[WC] zinc-blende HgSe (F-43m): volume = 29.8 Å³/atom [expt.: volume 28.07 Å³/atom (diffraction)]
[GW (G0W0 from PBE)] Si2Sn (P3m1): calculated smallest direct gap = 0.580 eV
[PET-OMat-S (machine-learned potential)] GePdSi (I-4m2) (remark: without LO-TO splitting): highest zone-center phonon = 200 cm-1
[DFT-PBEsol] hcp Zn (P6_3/mmc), +1.5% biaxial strain in the (11-20) plane: electron-phonon coupling constant λ = 0.568, electrons' mean free path at 300 K = 13.11 nm [expt.: unstrained Zn (hcp, P63/mmc): electron–phonon coupling constant 0.38]
[DFT-r2SCAN] beta-Sn (I41/amd), +0.8% biaxial strain in the (001) plane: density of states within about 0.2 eV of the Fermi level = 0.450 states/eV per atom, mean Fermi velocity = 13.37 10⁵ m/s, Drude plasma energy (mean over directions) = 9.032 eV, Drude plasma energy (in the basal plane) = 9.285 eV, Drude plasma energy (along c) = 8.503 eV, resistivity times mean free path, ρλ (mean over directions) = 8.673 10⁻¹⁶ Ω m²
[DFT (LDA)] B2 RhY: shear modulus (Hill average) = 38.19 GPa, Young's modulus (Hill average) = 104.5 GPa, elastic constant C11 = 175.9 GPa, elastic constant C12 = 109.3 GPa, elastic constant C44 = 41.87 GPa, Poisson's ratio (Hill average) = 0.368
[DFT (LDA)] B1 NSc, at 6 GPa: volume = 10.6 Å³/atom [expt.: NSc (Fm-3m) at ambient pressure: volume 11.46 Å³/atom (diffraction)]
[DFT-PBEsol] GeSi3W2 (P4mm): bulk modulus = 221 GPa
[DFT-PBEsol] AlBAs2 (P-4m2), +1% uniaxial strain along [100], other dimensions held: energy relative to the unstrained cell = 0.994 meV/atom, uniaxial stress, positive in tension = 1.802 GPa
[MACE-MPA-0 (machine-learned potential)] ZrSiC2 (P3m1): volume = 13.4 Å³/atom
[DFT-PBEsol] Al2GaN3 (P3m1): formation energy = -1.20 eV/atom
[DFT-r2SCAN] L11 PtCu (R-3m): mean Fermi velocity = 8.050 10⁵ m/s, Drude plasma energy (mean over directions) = 7.165 eV, Drude plasma energy (in the basal plane) = 8.004 eV, Drude plasma energy (along c) = 5.086 eV, resistivity times mean free path, ρλ (mean over directions) = 8.290 10⁻¹⁶ Ω m², resistivity times mean free path, ρλ (in the basal plane) = 6.748 10⁻¹⁶ Ω m²
[DFT-PBE] VWCN (P3m1): volume = 9.7 Å³/atom
[GW (G0W0 from PBE)] zinc-blende CdTe, +3.6% biaxial strain in the (001) plane, other dimensions held: calculated band gap = 1.06 eV [expt.: unstrained CdTe (β, F-43m): band gap 1.44 eV (300 K)]
[DFT-PBEsol] chalcopyrite-type LiN2P, -1% uniaxial strain along [100]: electron effective mass = 0.44 m_e
[DFT-PBEsol] zinc-blende GaAs (F-43m), -2.4% uniaxial strain along [110] (remark: without LO-TO splitting): highest zone-center phonon = 270 cm-1 [expt.: unstrained GaAs (F-43m): highest zone-centre phonon 269 cm⁻¹ (far-infrared ellipsometry)]